Simulation summary

Crystal	Space group	Case	Functional	Remark	Result	measured
BaPtZnIn	R3m	-	r²SCAN	without LO-TO splitting	highest-frequency Γ mode without LO–TO splitting 183 cm⁻¹	-
Li2ZnSiS2Se2	C2	-	r2SCAN+SOC	-	average volume per atom 20.7 Å3/atom	-
lithium peroxide	C2/m	-1.2% axial strain in the [010] direction	r²SCAN	-	average volume per atom 8.7 Å3/atom	unstrained LiO (P63/mmc): volume 8.47 Å³/atom (diffraction)
Ta2CrIr	P4/mmm	-	PBEsol+DMFT	-	largest paramagnetic-state d-shell local moment at long times 0.055 Bohr magnetons; maximum instantaneous local moment of a d shell 1.738 Bohr magnetons; m*/m_band 1.029	-
LuInS2	R3m	-	GGA-PBEsol	-	average volume per atom 23.5 Å3/atom	-
VMoN2	P-3m1	-	HSE06	-	formation energy from the elements -0.77 eV atom⁻¹	-
KSeO2Cl	P2_1/m	-	GGA-PBEsol	-	modulus of rigidity (Hill average) 3.93 GPa; modulus of elasticity (Hill average) 10.55 GPa; Hill-averaged Poisson ratio 0.341; longitudinal wave speed cL in a polycrystal 2.446 km/s; transverse acoustic velocity vT in polycrystalline form 1.201 km/s	-
Zr3Se4Te2	P-3m1	-	rVV10	-	K0 32 GPa	-
GeSe2	I-42d	+1.5% biaxial strain in the (110) plane	r²SCAN	-	computed minimum direct band gap 2.217 eV	unstrained GeSe2 (P21/c): band gap 2.5 eV (crystalline)
ZnLi2SiS4	Pmn2_1	-	B3LYP	-	computed minimum direct band gap 4.460 eV	-
Ra2MgSeO6	Fm-3m	-	GGA-PBEsol	-	average electron effective mass 0.22 m0	-
sodium bismuth sulfide	R-3m	constrained to the CuBiS2 lattice	HSE06	-	computed energy gap 1.24 eV	NaBiS2 (alloy, Fm-3m): band gap 1.4 eV (nanostructure, optical absorption)